First-principles data

At the MACE-MPA-0 (machine-learned potential) level, orthorhombic Ba<sub>2</sub>Zn<sub>3</sub> (space group Immm, #71) shows an E<sub>form</sub> of -0.19 eV per atom.

At the PET-MAD-S 1.6 (machine-learned potential) level, orthorhombic CsSnH (space group Ama2, #40) shows a volume per atom of 34.4 Å3/atom.

At the PET-MAD-S 1.6 (machine-learned potential) level, α-silver gallate (space group R-3m, #166) (-2% uniaxial strain along [0001]) shows a volume per atom of 11.8 Å3/atom. Experimentally, unstrained AgGaO2 (Pna21) has a volume of 13.59 Å³/atom (293 K, diffraction).

According to r2SCAN+SOC, orthorhombic InAl<sub>3</sub>P<sub>2</sub>As<sub>2</sub> (space group Amm2, #38) has an E<sub>form</sub> of -0.59 eV per atom.

According to rev-vdW-DF2, triclinic Cr<sub>8</sub>AlIn (space group P-1, #2) (remark: not the ground state; doubtful) has a computed band-gap energy of 0.00 eV.

According to r2SCAN meta-GGA, trigonal TaWTi<sub>2</sub>C<sub>4</sub> (space group P3m1, #156) (on the lattice of TaWMo2C4) has a computed band-gap energy of 0.00 eV.

According to DFT (PBEsol), rhombohedral Sr<sub>2</sub>LaAl<sub>9</sub> (space group R-3m, #166) (remark: without LO-TO splitting) has an ω<sub>max</sub>(Γ) of 356 cm^-1.

At the DFT (PBEsol) level, TiV2Co6Sn3 (space group Immm) (at 8 GPa) shows a magnetic moment per atom of 0.63 μ_B/atom.

According to LAK, BaPbNb2N2O4 (space group I4mm) (remark: doubtful: it includes the strain energy of another functional's geometry) has an E<sub>form</sub> of -2.21 eV per atom.

According to DFT (PBEsol), hexagonal LiIO<sub>3</sub> (lithium iodate) (space group P6<sub>3</sub>, #173) (remark: without LO-TO splitting) has an ω<sub>max</sub>(Γ) of 777 cm^-1. Measurements on it find a highest zone-centre phonon of 848 cm⁻¹ (single crystal, E1 polar mode, Raman).

According to LAK, Ge3As4 (space group Fd-3m) has a volume per atom of 23.4 Å3/atom.

At the DFT (PBEsol) level, tetragonal LaPdGe<sub>2</sub>Si (space group I4mm, #107) shows an electrical resistivity at 300 K of 16.0 micro-ohm cm.

At the optB88-vdW level, Pd2InAl (space group P4/mmm) shows a wavenumber of the lowest-lying optical phonon at the Brillouin zone centre (negative if imaginary) of 73.13 cm^-1.

According to r2SCAN+D3(BJ)-ATM, orthorhombic CsRbLi<sub>2</sub>Zn<sub>2</sub>O<sub>4</sub> (space group C222, #21) has a volume per atom of 14.4 Å3/atom.

According to PET-MAD-S 1.6 (machine-learned potential), rhombohedral BaSiF<sub>6</sub> (barium silicofluoride) (space group R-3, #148) has a Voigt–Reuss–Hill shear modulus of 16.74 GPa, a modulus of elasticity (Hill average) of 41.78 GPa, a single-crystal elastic constant C11 of 59.97 GPa, a single-crystal elastic constant C12 of 15.33 GPa, a single-crystal elastic constant C13 of 7.46 GPa and a single-crystal elastic constant C33 of 67.99 GPa.

At the PET-OMat-S (machine-learned potential) level, monoclinic Y<sub>6</sub>Pt<sub>3</sub>AlGa<sub>2</sub> (space group C2, #5) shows an E<sub>form</sub> of -0.91 eV per atom.